Calculated properties

orthorhombic MnFe2CoNi8 (No. 25), -2.4% [010] uniaxial strain by MEAM (force field) => mean atomic volume 11.2 Å³/atom
Na2Ga2Se3Te (P3m1) by PET-MAD-S 1.6 (machine-learned potential) (remark: doubtful: it includes the strain energy of another functional's geometry) => heat of formation -0.74 eV atom⁻¹
rhombohedral Mg2Hg2TeSe3 (No. 160) by PET-OMat-S (machine-learned potential) => compression modulus 40 GPa
AuCuSnBi (P3m1) by rev-vdW-DF2 => average DOS within approximately ±0.2 eV of the Fermi level 0.457 states/eV per atom, average Fermi velocity 7.894 10⁵ m/s
cubic GdPtHgMg (No. 216) by DFT (PBEsol) => average DOS within approximately ±0.2 eV of the Fermi level 0.612 states/eV per atom, average Fermi velocity 6.622 10⁵ m/s, spin polarisation near the Fermi level -5.28 %, maximum site-projected spin moment 6.983 Bohr magnetons
hexagonal SnGe (No. 194) by PET-OMAD-S (machine-learned potential) => energy relative to the Cm phase 70.66 meV per atom
hexagonal manganese diboride (MnB2) (No. 191) by DFT (r2SCAN) (remark: not the ground state; doubtful) => isotropic shear modulus μ (Hill approximation) 109.8 GPa, Young's modulus (Voigt–Reuss–Hill average) 267.3 GPa, elastic constant C11 462.6 GPa, elastic constant C12 206.5 GPa, elastic constant C13 36.74 GPa, elastic constant C33 173.4 GPa
cubic Pb2ZrHfO6 (No. 225) by DFT (PBE) => average electron effective mass 0.26 m_e
hexagonal SrPd5 (No. 191) by DFT (PBE) => mean atomic volume 19.3 Å³/atom; vs observed: volume 18.37 Å³/atom (diffraction)
orthorhombic YAl7N8 (No. 65) by DFT (PBE) (remark: doubtful: it includes the strain energy of another functional's geometry) => heat of formation -1.35 eV atom⁻¹
CoAuCuIn (F-43m), -3.6% biaxial strain in the (110) plane, other dimensions held by PET-OMat-S (machine-learned potential) => total energy per atom referenced to zero strain 41.44 meV per atom, average in-plane normal stress (+ tensile, − compressive) -13.62 GPa
B2 RuAl (Pm-3m) by DFT (LDA) => mean atomic volume 12.9 Å³/atom; vs observed: volume 13.39 Å³/atom (diffraction)
YHfRu2 (P4/mmm), -2.4% biaxial strain in the (001) plane by DFT (PBE) (remark: doubtful) => total energy per atom referenced to zero strain 22.22 meV per atom
Heusler VFe2Al by DFT (LDA) => mean atomic volume 10.9 Å³/atom
cubic BaSrHfZrO6 (No. 216) by DFT (PBEsol) => calculated Eg (direct) 3.447 eV
trigonal CdGeSb2Te5 (No. 156) by rev-vdW-DF2 => mean atomic volume 30.4 Å³/atom
tetragonal Ni3Pt2Mn (No. 123) by PET-OMat-S (machine-learned potential) => heat of formation -0.09 eV atom⁻¹
tetragonal Sr2ZrSnO6 (No. 87), ε_biax = +2% in the (110) plane by SCAN => calculated Eg (direct) 4.549 eV
PbSi7 (R3m) by DFT (PBEsol) => average DOS within approximately ±0.2 eV of the Fermi level 0.150 states/eV per atom
beta-quartz germanium dioxide (No. 180) by DFT (r2SCAN) (remark: doubtful) => harmonic mean of the directional hole effective masses 3.521 m_e
SbFeO2F2 (C2/c), +2% biaxial strain in the (100) plane by DFT (PBEsol) => mean atomic volume 13.6 Å³/atom; vs observed: unstrained SbFeO2F2 (C2/c): volume 13.15 Å³/atom (293 K, diffraction)
triclinic In2AlGaS6 (No. 1) by DFT (PBEsol) => average electron effective mass 0.24 m_e
hexagonal GdRh5 (No. 191), using the GdCo5 cell parameters by DFT (PBEsol) => ⟨dNN⟩ 2.466 angstrom, mean radius of the first coordination shell around the rhodium site 2.407 angstrom
trigonal Al3P2As (No. 156), -1.5% [0001] uniaxial strain by DFT (PBEsol) => lattice parameter a 3.931 angstrom, unit cell dimension c 9.451 angstrom, mass density 2.860 g/cm³, ⟨dNN⟩ 2.370 angstrom, shortest Al nearest-neighbour distance 2.352 angstrom, longest Al–neighbour distance in the first coordination sphere 2.436 angstrom